Calculated properties

SevenNet-l3i5 (machine-learned potential) predicts that rock-salt YS in Fm-3m has a G_Hill of 29.78 GPa, an isotropic Young's modulus in the Voigt–Reuss–Hill (VRH) scheme of 80.93 GPa, an elastic stiffness coefficient c11 of 197.6 GPa, an elastic stiffness coefficient c12 of 44.62 GPa, an elastic stiffness coefficient c44 of 13.87 GPa and a Poisson's ratio ν_H in the Hill approximation of 0.359. Measurements on YS (Fm-3m) find a shear modulus of 48.9 GPa (from the elastic constants, on a single crystal), a Young's modulus of 125.5 GPa (single crystal, isotropic average of ultrasonic single-crystal elastic constants), a C11 of 250 GPa, a C12 of 20 GPa, a C44 of 30 GPa and a Poisson's ratio of 0.284 (NaCl type, polycrystal).
revPBE+D3(BJ) gives wurtzite BN a G_Hill of 404.4 GPa, an isotropic Young's modulus in the Voigt–Reuss–Hill (VRH) scheme of 898.8 GPa, an elastic stiffness coefficient c11 of 970.9 GPa, an elastic stiffness coefficient c12 of 130.6 GPa and an elastic stiffness coefficient c13 of 48.48 GPa. Experimentally, BN (cubic, F-43m) has a shear modulus of 409 GPa. Experimentally, BN (phase not stated) has a Young's modulus of 85.5 GPa (ceramic, 298 K, parallel to grain).
MACE-MPA-0 (machine-learned potential) gives Nb3CN2 in R32 a G_Hill of 123.1 GPa, an isotropic Young's modulus in the Voigt–Reuss–Hill (VRH) scheme of 329.6 GPa, an elastic stiffness coefficient c11 of 539.1 GPa, an elastic stiffness coefficient c12 of 243.2 GPa, an elastic stiffness coefficient c13 of 203.4 GPa and an elastic stiffness coefficient c33 of 694.2 GPa.
r2SCAN gives the Ba-Au-Bi compound BaAuBi in P6_3/mmc a G_Hill of 24.15 GPa, an isotropic Young's modulus in the Voigt–Reuss–Hill (VRH) scheme of 61.22 GPa, an elastic stiffness coefficient c11 of 100.2 GPa, an elastic stiffness coefficient c12 of 47.91 GPa, an elastic stiffness coefficient c13 of 19.49 GPa and an elastic stiffness coefficient c33 of 53.21 GPa.